Within N12, NiMn₂PdPt₂Ru₂ in C2/m (remark: doubtful: it includes the strain energy of another functional's geometry) is found to have an E_f of 0.01 eV per atom.

Within PBEsol, BaSrCu₂Si₂ (barium strontium copper silicide) in P6̄m2 is found to have an E_f of -0.32 eV per atom.

Ba₂CoCuN (barium cobalt copper nitride) in P4/mmm was studied in MACE-MPA-0 (machine-learned potential), where its E_f equals -0.19 eV per atom.

Within SCAN, Nb2MoO8 in Cmm2 is found to have an E_f of -2.52 eV per atom.

CS₂ in Cmce was studied in r²SCAN+rVV10, where its E_f equals 0.21 eV per atom.

Ir3Si4 in C2/m was studied in r²SCAN, where its E_f equals -0.50 eV per atom.

BiTe in F-43m was studied in rSCAN, where its E_f equals 0.24 eV per atom. In experiments on BiTe (P-3m1), the formation enthalpy is -34 kJ/mol (298 K, EMF of concentration cells).

Within r²SCAN+rVV10, RhTeCl in C2/m is found to have an E_f of -0.70 eV per atom.

Within LDA, Sn₂Pb₂Se₃Te in P4mm (remark: doubtful: it includes the strain energy of another functional's geometry) is found to have an E_f of -0.38 eV per atom.

Within HSE06, Be₃HgZn₃Se₇ (beryllium mercury zinc selenide) in R3m is found to have an E_f of -0.75 eV per atom.

Within rev-vdW-DF2, TiMoS2Te2 in P-6m2 is found to have an E_f of -0.78 eV per atom.

Al₃Co₃Nb₂TaLi₃ in Cc was studied in SevenNet-0 (machine-learned potential), where its E_f equals -0.16 eV per atom.